Calculated properties

Boltzmann equation in r2SCAN, with O's mass set to 4 predicts that double perovskite MgLa₂GeO₆ (temperature: 300, mass of: O, mass: 4.0) has a directionally averaged κL at 300 K from the r2SCAN phonon BTE with one element's mass altered of 6.74 W/m-K, a lattice thermal conductivity along the most conductive direction at 300 K (BTE, r2SCAN, atomic mass of one element changed) of 7.94 W/m-K, a minimum over directions of the lattice thermal conductivity κl at 300 K from r2SCAN Boltzmann transport with mass substitution on one element of 6.14 W/m-K, a κL,max/κL,min at 300 K (r²SCAN, BTE, mass of one element modified) of 1.29, a direction-averaged κL at 300 K without isotope scattering (r2SCAN phonon BTE, modified atomic mass for one element) of 6.82 W/m-K and a r²SCAN BTE mode-averaged phonon linewidth normalized by frequency at 300 K with mass substitution on one element of 2.25 %. B3LYP predicts that Cu2SiSe3 (space group Cc) has an atomic volume of 22.2 A^3/atom. DFT-r2SCAN gives Ta₂As₄O₁₁ (space group P1̄) an enthalpy of formation of -1.98 eV atom⁻¹. DFT-r2SCAN predicts that an A15 V₃As(210) slab has a surface energy of 2.47 J m⁻². vdW-DF3-opt2 predicts that MgBi₂Te₄ (space group R3̄m) has a ρ_calc of 7.00 g cm⁻³ and an E_compound − E_competing phases of 5 meV/atom. AMSET without the carriers' screening of phonons (r2SCAN's bands fitted to HSE06's, with spin-orbit coupling) predicts that ZnCa₂P₂ (space group Cmc2₁) has an electron mobility at 600 K (AMSET) of 37 cm²/Vs, a maximum n-type power factor at 600 K (AMSET) of 7.2 μW/(cm K²), a Seebeck coefficient calculated with AMSET at 600 K and an electron concentration of 10¹⁹ cm⁻³ of -291 μV K⁻¹, a peak dimensionless figure of merit for electron carriers at 600 K with an assumed phonon thermal conductivity κph of 0.33, an AMSET electron mobility along the second-best axis at 600 K of 14 cm²/Vs and an electron POP scattering rate at 600 K (undoped crystal) of 117.0 per ps. DFT-r2SCAN predicts that delafossite CoCuO₂ (space group R3̄m) has an atomic volume of 9.8 A^3/atom. When it is measured, the volume is 10.05 Å³/atom (diffraction). DFT-HSE06 predicts that V₂Ca₄O₉ (space group P3̄c1) has a calculated electronic band gap of 3.65 eV. r2SCAN+rVV10 predicts that ordered CuGaTe₀.₅S₁.₅ (space group C2) has a ρ_calc of 5.01 g cm⁻³, an E_compound − E_competing phases of 40 meV/atom and an E_coh of 3.83 eV atom⁻¹. DFT-r2SCAN predicts that FeNdGe₂ (space group Cmcm) (spin polarization neglected) has an enthalpy of formation of -0.39 eV atom⁻¹. G0W0 with spin-orbit coupling predicts that SrBi2Ta2O9 (space group I4/mmm) has a calculated electronic band gap of 3.27 eV. In experiments on SrBi2Ta2O9 (Cmc21), the band gap is 3.94 eV (photoconductivity). DFT-r2SCAN gives a V₂TaN₃(201) slab (space group C2/m) a surface energy of 1.62 J m⁻². r2SCAN+rVV10 gives GaZn₂Hf (space group P4/mmm) an atomic volume of 15.8 A^3/atom. DFT-r2SCAN gives Ir₂LaGe₂ (space group P4/nmm) a magnetization M of 0.00 μB/atom. DFT-r2SCAN predicts that dizirconium silicide (Zr₂Si) (space group I4/mcm) has an atomic volume of 19.4 A^3/atom. Experimentally, it has a volume of 19.39 Å³/atom (diffraction). DFT-r2SCAN gives Ba2YbSbO6 (space group Fm-3m) (remark: the magnetic order is undecided) a magnetization M of 0.00 μB/atom. vdW-DF-cx gives La₄As₂Br₃ (space group P3̄m1) a magnetization M of 0.00 μB/atom. r2SCAN, for one domain at 0 K predicts that CaZn7O8 (space group P3m1) has a magnitude of d33 along [001] of 16.2 pC/N. DFT-r2SCAN predicts that an In₃Ag₃Mg(21̄1̄3) slab (space group R3̄) has an E_vac − EF of 4.10 eV. DFT-r2SCAN predicts that an In₅Y₃O₁₂(110) slab (space group Ia3̄d) has a valence band maximum below the vacuum level of 5.47 eV. r2SCAN+rVV10, Reuss's bound at 300 K gives Bi₅ZnK₆ (space group Pmmn) a Reuss bulk modulus at 300 K from dispersion-corrected r2SCAN of 14.2 GPa. DFT-r2SCAN gives Ca6ZrS8 (space group Fm-3m) a phonon thermal conductivity κph in the direction where it is highest, from the Boltzmann equation with r2SCAN at 300 K of 5.92 W/m-K. r2SCAN+U gives VAuO₄ (space group P1̄) a calculated electronic band gap of 1.37 eV. r2SCAN's bands fitted to HSE06's (with spin-orbit coupling) gives Re2SeS3 (space group P-1) an electronic band gap used (HSE06 hybrid functional, spin-orbit effects included) of 1.48 eV. r2SCAN+rVV10 predicts that InSm₂Ge₂ (space group P4/mbm) has a G of 41 GPa and a tensile modulus of 105 GPa. r2SCAN+U predicts that Mn₄PbO₈ (space group C2/m) has a ρ_calc of 6.36 g cm⁻³, an E_compound − E_competing phases of 29 meV/atom and a DOS(EF) of 0.13 per eV per atom. Boltzmann equation in r2SCAN, with I's mass set to 197 gives K₃OI (space group Pm3̄m) (temperature: 300, mass of: I, mass: 197.0) a directionally averaged κL at 300 K from the r2SCAN phonon BTE with one element's mass altered of 0.73 W/m-K, a lattice thermal conductivity along the most conductive direction at 300 K (BTE, r2SCAN, atomic mass of one element changed) of 0.73 W/m-K, a minimum over directions of the lattice thermal conductivity κl at 300 K from r2SCAN Boltzmann transport with mass substitution on one element of 0.73 W/m-K, a κL,max/κL,min at 300 K (r²SCAN, BTE, mass of one element modified) of 1.00, a direction-averaged κL at 300 K without isotope scattering (r2SCAN phonon BTE, modified atomic mass for one element) of 0.73 W/m-K and a r²SCAN BTE mode-averaged phonon linewidth normalized by frequency at 300 K with mass substitution on one element of 6.89 %. Meep, on r2SCAN with the gap of HSE06 predicts that SrFeIrO6 (space group P312) has a polarization extinction ratio (PER) of the wire grid at 365 nm of 12.9 dB and a WGP transmission T (λ = 365 nm) of 73 %. r2SCAN+rVV10 predicts that ZnMg₂Sc₂ (space group I4/mmm) has a G of 33 GPa and a tensile modulus of 82 GPa. DFT-r2SCAN predicts that AlCaGeH (space group P6₃mc) has a magnetization M of 0.00 μB/atom. r2SCAN+rVV10 gives CdPb₃Se₄ (space group Pm3̄m) a magnetization M of 0.00 μB/atom. Boltzmann equation in r2SCAN predicts that MnSc₂H₆ (space group Fm3̄m) (remark: without scattering by electrons or spins; metallic, and in good metals electrons carry most of the heat; the lattice part leaves out scattering by electrons, so may be too high) has a κph anisotropy ratio (max/min, 300 K, r2SCAN-BTE) of 1.00, a lattice thermal conductivity along the least conductive direction at 300 K (BTE, r2SCAN) of 22.84 W/m-K and a r2SCAN BTE lattice thermal conductivity at 300 K, averaged over x, y and z of 22.84 W/m-K.